Calculated properties

AgAu3Pb in C2/c | BEEF-vdW (remark: doubtful: it relaxed to a cell whose proportions differ from the given one's by over 8%) | volume: 21.2 Å³ per atom
Ba2Ag2SnSe4S in Cm | PBEsol | volume: 25.5 Å³ per atom
In2Ga3P5 in Imm2, +1.6% biaxial strain in the (100) plane | HSE06 | volume: 22.9 Å³ per atom
YScTi2V2Ir4 in C222 | MACE-MPA-0 (machine-learned potential) (remark: doubtful: it relaxed to a cell whose proportions differ from the given one's by over 8%) | volume: 18.3 Å³ per atom
ScIn2YN4 in Pmm2 | r2SCAN | volume: 16.0 Å³ per atom
Pt3AuPd2Cu6 in I4mm, +1.5% biaxial strain in the (100) plane | r2SCAN | volume: 13.7 Å³ per atom
Pb2HgO2Cl2 in C2/m, -1.2% biaxial strain in the (010) plane | LDA | volume: 20.3 Å³ per atom
Ge2SeTe in Cm, -1.5% biaxial strain in the (001) plane | LDA | volume: 22.9 Å³ per atom
MnFeNi4 in Pmmm | PBEsol | volume: 10.6 Å³ per atom
C6H6F8O6 in C2/c, at 2 GPa | r2SCAN+D3(BJ) | volume: 9.1 Å³ per atom; vs experiment: C6H6F8O6 (C2/c) at ambient pressure: volume = 11.06 Å³/atom (293 K, diffraction)
La3Au3Bi2AsH3 in R3 | SCAN | volume: 20.5 Å³ per atom
Nb3RuMo4 in P4/mmm | PBEsol | volume: 15.9 Å³ per atom